DFT results

According to PBEsol+DMFT, rhombohedral BaCl6V in R-3 has a largest persistent d-electron local moment in the paramagnet of 1.061 μ_B and a largest instantaneous d-shell moment m_inst of 1.675 μ_B.

According to PBEsol, perovskite potassium trifluorozincate in Pm-3m ((110) plane strained biaxially by +2.4%) has an ε(0) of 10.9. In the lab, unstrained KZnF3 (Pm-3m) shows a static permittivity of 8.6 (single crystal, infrared reflectivity at room temperature).

At the HSE06 level, URh2Ge2 in I4/mmm (+1.6% uniaxial strain along [100]) shows a computed bandgap energy of 0.00 eV. Experimentally, unstrained URh2Ge2 (phase not stated) has a band gap of 0 eV (a metal, no gap).

At the rSCAN level, trigonal AsB3N2 in P3m1 shows a computed bandgap energy of 0.00 eV.

At the HSE06 level, hexagonal zinc(II) sulfide in P6_3mc (under an applied pressure of 5 GPa) shows a computed lowest direct bandgap of 3.607 eV. Measurements on ZnS (β, F-43m) at ambient pressure find a band gap of 3.6 eV (0 K).

At the HSEsol level, Be2BO3H in R-3c (+1.5% biaxial strain in the (0001) plane) shows a computed bandgap energy of 7.44 eV.

According to PBEsol, orthorhombic CdCsErTe3 in Cmcm has a mean atomic volume of 36.0 Å^3/atom. Experiment gives CdCsErTe3 (Cmcm) a volume of 36.59 Å³/atom (293 K, diffraction).

According to rev-vdW-DF2, trigonal Pt2S2Se4Ti in P-3m1 has a mean atomic volume of 20.6 Å^3/atom.